Computed values

| formula | space group | theory | result | experiment |
|---|---|---|---|---|
| LaCoF7 | P21/c, monoclinic | HSE06 | maximum magnitude of the atomic-sphere moment μ(Co) 0.91 μ_B | - |
| LiTlMoBr6 | P-3 | HSE06 | maximum magnitude of the atomic-sphere moment μ(Mo) 2.14 μ_B | - |
| Ba2Sr6Cu5Co3O24 | P2, monoclinic | HSE06 | maximum magnitude of the atomic-sphere moment μ(Co) 2.75 μ_B; maximum magnitude of the atomic-sphere moment μ(Cu) 0.73 μ_B; maximum magnitude of the atomic-sphere moment μ(O) 0.55 μ_B | - |
| ordered RbCd0.5Zn1.5F6 | R-3m, rhombohedral | HSE06 | maximum magnitude of the atomic-sphere moment μ(Zn) 0.19 μ_B; maximum magnitude of the atomic-sphere moment μ(F) 0.13 μ_B | - |
| LaTiSi2O7 | C2, monoclinic | HSE06 | maximum magnitude of the atomic-sphere moment μ(Ti) 0.71 μ_B | - |
| Na2Mn2Si2O7 | P21/c | HSE06 | maximum magnitude of the atomic-sphere moment μ(Mn) 4.11 μ_B | - |
| Cs3VF6 | P21/c, monoclinic | HSE06 | maximum magnitude of the atomic-sphere moment μ(V) 1.55 μ_B | - |
| Sr2MnGe2O7 | P-421m, tetragonal | HSE06 | maximum magnitude of the atomic-sphere moment μ(Mn) 4.05 μ_B | ordered moment = 3.99 μB (for Mn, 2.5 K, neutron powder diffraction) |
| K2BeMnCl6 | R32 | HSE06 | maximum magnitude of the atomic-sphere moment μ(Mn) 4.28 μ_B | - |
| Na2CuZnF6 | P21/c | HSE06 | maximum magnitude of the atomic-sphere moment μ(Cu) 0.83 μ_B | - |
| Ni6GeS2 | I4mm, tetragonal | HSE06 | maximum magnitude of the atomic-sphere moment μ(Ni) 1.01 μ_B; maximum magnitude of the atomic-sphere moment μ(S) 0.14 μ_B | - |
| MnVAsO6 | P-31c, trigonal | HSE06 | maximum magnitude of the atomic-sphere moment μ(Mn) 4.29 μ_B; maximum magnitude of the atomic-sphere moment μ(V) 0.12 μ_B | - |